Calculated properties

r²SCAN run on monoclinic SrLaPd2 (space group P21/m) finished: cell volume per atom = 26.6 Å³ per atom
r²SCAN run on monoclinic Sc8PtAu2 (space group C2/m) finished: cell volume per atom = 21.4 Å³ per atom
r²SCAN run on tetragonal Mg4CrPd15 (space group P4/mmm) finished: cell volume per atom = 15.1 Å³ per atom
r²SCAN run on rhombohedral Ta2V3Ru (space group R-3m) finished: cell volume per atom = 15.0 Å³ per atom
r²SCAN run on CeNiGe (space group P63/mmc) finished: cell volume per atom = 19.3 Å³ per atom; vs measured: CeNiGe (Pnma): volume = 18.83 Å³/atom (diffraction)
r²SCAN run on Hf3Ni2Cu3 (space group P-62m) finished: cell volume per atom = 15.3 Å³ per atom
r²SCAN run on tetragonal Y4Sc3 (space group I4/mmm) finished: cell volume per atom = 29.9 Å³ per atom
r2SCAN+rVV10 run on C16H28N2O10PtS4 (space group P-1) finished: cell volume per atom = 9.4 Å³ per atom